Simulation summary

Q: What does DFT (r2SCAN) give for Nb₅Cr in Cmmm?
A: The enthalpy of formation is 0.10 eV atom⁻¹.

Q: What does DFT-LDA give for Sr₃STe₂ in P3̄m1?
A: The c13 is 32.15 GPa, the c33 is 69.07 GPa, the c44 is 37.92 GPa, the VRH Poisson's ratio is 0.247, the aggregate compressional wave velocity VP is 4.080 km s⁻¹ and the transverse sound velocity vt of the polycrystalline aggregate is 2.366 km s⁻¹.

Task: estimate the GFN1-xTB (tight binding) result for GaAl4P2As3 in I-4m2 (-1.5% uniaxial strain along [110]).
Answer: strain-induced change in total energy 0.843 meV/atom and uniaxial stress (tension positive) -0.819 GPa

Q: What does DFT (r2SCAN) give for Sr₆Mg₃ZnCu₂ in Cmmm?
A: The DOS near EF (about ±0.4 eV) is 0.804 states/eV per atom, the highest Gamma-point phonon wavenumber of the calculated cell is 168.4 cm^-1 and the ΔE_mix vs. P4/mmm Sr₂MgZn and P4/mmm Sr₂MgCu is 4.341 meV/atom.

Q: What does hybrid DFT (HSE06) give for Na₂LiFe₃O₆ in C2/m?
A: The volume per atom is 10.2 Å³/atom.

Task: estimate the mBEEF result for Cu₂CdSiS₂Se₂ in Fmm2 (at 2 GPa).
Answer: calculated min. direct gap 1.332 eV

Task: estimate the B3LYP result for Li2SnSe3 in Imm2 (remark: without LO-TO splitting).
Answer: ω_max(Γ) 330 cm^-1

Task: estimate the DFT (PBEsol) result for Pb₂AlNbO₆ in I4/m.
Answer: lowest q = 0 optical phonon frequency ν_opt (minus sign if imaginary) 24.00 cm^-1, mean electronic dielectric constant ε∞ 6.862, n_avg (long-wavelength limit, mean over directions) 2.619 and double refraction (ne − no) 0.000

Q: What does DFT (PBEsol) give for Cs3RbTe2 in P-4m2 (-0.75% biaxial strain in the (001) plane)?
A: The volume per atom is 54.6 Å³/atom.

Task: estimate the PET-OMAD-S (machine-learned potential) result for LaAgMgIn₄ in P4/mmm.
Answer: volume per atom 24.6 Å³/atom

Task: estimate the MGGAC result for CsIrSe₂ in R3̄m (on the lattice of CsIrS2).
Answer: calculated min. direct gap 2.047 eV

Task: estimate the DFT (PBEsol) result for PtS₂ in Fd3̄m.
Answer: bulk elastic modulus 54 GPa

Task: estimate the AM05 result for Au₃Pd in P6₃/mmc.
Answer: volume per atom 16.3 Å³/atom

Task: estimate the optB88-vdW result for Rb₂LiSb in F4̄3m.
Answer: enthalpy of formation -0.43 eV atom⁻¹

Task: estimate the vdW-DF2 result for SrPdAuSi₂ in I4̄m2.
Answer: DOS near EF (about ±0.2 eV) 0.469 states/eV per atom, VRH shear modulus G 26.75 GPa, Young's modulus (Voigt–Reuss–Hill average) 71.04 GPa, c11 105.2 GPa, c12 34.43 GPa and c13 57.95 GPa

Q: What does hybrid DFT (HSE06) give for wolframite-type GaTaO₄?
A: The calculated VBM–CBM gap is 5.20 eV.
In the lab, it shows a band gap of 4.61 eV (powder, diffuse reflectance).